DFT results

NiCo3Mo2 (space group #187) by DFT (PBEsol) (remark: doubtful) -> density of states N(E) averaged over approximately E_F ± 0.2 eV 1.123 states/eV per atom, spin polarization P close to the Fermi level -20.54 %, largest local spin magnetic moment μ_spin 0.972 μ_B
AuTi2C (space group #194) by DFT (PBEsol) -> density of states N(E) averaged over approximately E_F ± 0.2 eV 0.790 states/eV per atom, G_Hill 69.52 GPa, isotropic Young's modulus in the Voigt–Reuss–Hill (VRH) scheme 184.3 GPa, single-crystal elastic constant C11 270.9 GPa, single-crystal elastic constant C12 151.4 GPa, single-crystal elastic constant C13 102.0 GPa
GaAuLaSr (space group #216), on the lattice of CaLaAuGa by SCAN -> density of states N(E) averaged over approximately E_F ± 0.2 eV 0.615 states/eV per atom, mean Fermi velocity ⟨v_F⟩ 5.278 10⁵ m/s
CdZn2CoMg2 (space group #12) by r²SCAN+SOC -> density of states N(E) averaged over approximately E_F ± 0.2 eV 0.335 states/eV per atom, largest local spin magnetic moment μ_spin 1.544 μ_B, maximum absolute m_orb over all atomic sites 0.082 μ_B
RhPt5 (space group #123) by DFT (r2SCAN) -> density of states N(E) averaged over approximately E_F ± 0.2 eV 1.711 states/eV per atom, Drude plasma energy ħω_p averaged over directions 7.169 eV, in-plane Drude plasma frequency 7.490 eV, Drude plasma energy ħω_p along the c axis 6.479 eV, orientationally averaged ρλ figure of merit 4.510 10⁻¹⁶ Ω m², product of resistivity and electron mean free path in the ab plane 4.027 10⁻¹⁶ Ω m²
ordered Sn0.2Ge0.8 (space group #160), +0.8% uniaxial strain along [0001] by hybrid DFT (HSE06) -> density of states N(E) averaged over approximately E_F ± 0.2 eV 0.020 states/eV per atom, energy difference ΔE with respect to the unstrained lattice 0.669 meV/atom, longitudinal stress in uniaxial tension (+) or compression (−) 1.043 GPa
Rh7Pt (space group Fm-3m) by DFT-LDA -> density of states N(E) averaged over approximately E_F ± 0.2 eV 1.444 states/eV per atom
MnTe (space group #216) by rev-vdW-DF2 -> density of states N(E) averaged over approximately E_F ± 0.2 eV 0.656 states/eV per atom, mean Fermi velocity ⟨v_F⟩ 1.877 10⁵ m/s, spin polarization P close to the Fermi level -58.97 %, largest local spin magnetic moment μ_spin 4.244 μ_B; vs expt.: MnTe (NiAs type, P63/mmc): ordered moment 5 μB (for Mn)
Ag2AuZr (space group #139) by DFT (PBEsol) -> density of states N(E) averaged over approximately E_F ± 0.2 eV 0.598 states/eV per atom, mean Fermi velocity ⟨v_F⟩ 4.170 10⁵ m/s, G_Hill 43.41 GPa, isotropic Young's modulus in the Voigt–Reuss–Hill (VRH) scheme 118.3 GPa, single-crystal elastic constant C11 183.4 GPa, single-crystal elastic constant C12 123.8 GPa
Fe2Sr3O5 (space group #71), at 4 GPa by r²SCAN+rVV10 -> density of states N(E) averaged over approximately E_F ± 0.2 eV 0.220 states/eV per atom, spin polarization P close to the Fermi level -66.69 %, largest local spin magnetic moment μ_spin 3.212 μ_B; vs expt.: Fe2Sr3O5 (Immm) at ambient pressure: ordered moment 2.76 μB (for Fe, 1.4 K, neutron powder diffraction)
TiAu4Al (space group Cmmm) by TM -> density of states N(E) averaged over approximately E_F ± 0.2 eV 0.283 states/eV per atom
Pt2Ni (space group #139) by hybrid DFT (HSE06) -> density of states N(E) averaged over approximately E_F ± 0.2 eV 0.360 states/eV per atom, spin polarization P close to the Fermi level -20.29 %, largest local spin magnetic moment μ_spin 1.357 μ_B
LaYRu2Co2B4 (space group C222), +1.5% uniaxial strain along [100] by hybrid DFT (HSE06) -> density of states N(E) averaged over approximately E_F ± 0.2 eV 0.104 states/eV per atom, energy difference ΔE with respect to the unstrained lattice 3.143 meV/atom, longitudinal stress in uniaxial tension (+) or compression (−) 4.789 GPa
Sn2PtCdO6 (space group #65), at 1.5 GPa by optB88-vdW -> density of states N(E) averaged over approximately E_F ± 0.2 eV 0.078 states/eV per atom
RhAlMo2 (space group #139) by optPBE-vdW -> density of states N(E) averaged over approximately E_F ± 0.2 eV 0.633 states/eV per atom, mean Fermi velocity ⟨v_F⟩ 5.195 10⁵ m/s
MnCuAs (space group #129), -2% biaxial strain in the (001) plane by hybrid DFT (HSE06) (remark: not the ground state; doubtful: it relaxed to a cell whose proportions differ from the given one's by over 8%) -> density of states N(E) averaged over approximately E_F ± 0.2 eV 0.179 states/eV per atom, spin polarization P close to the Fermi level -12.62 %, largest local spin magnetic moment μ_spin 4.525 μ_B, energy difference ΔE with respect to the unstrained lattice 5.334 meV/atom, average of the two in-plane principal stresses (tension taken as positive) -2.636 GPa; vs expt.: MnCuAs (tetragonal Cu2Sb type, P4/nmm): ordered moment 3.6 μB (film, for Mn, 300 K, neutron diffraction)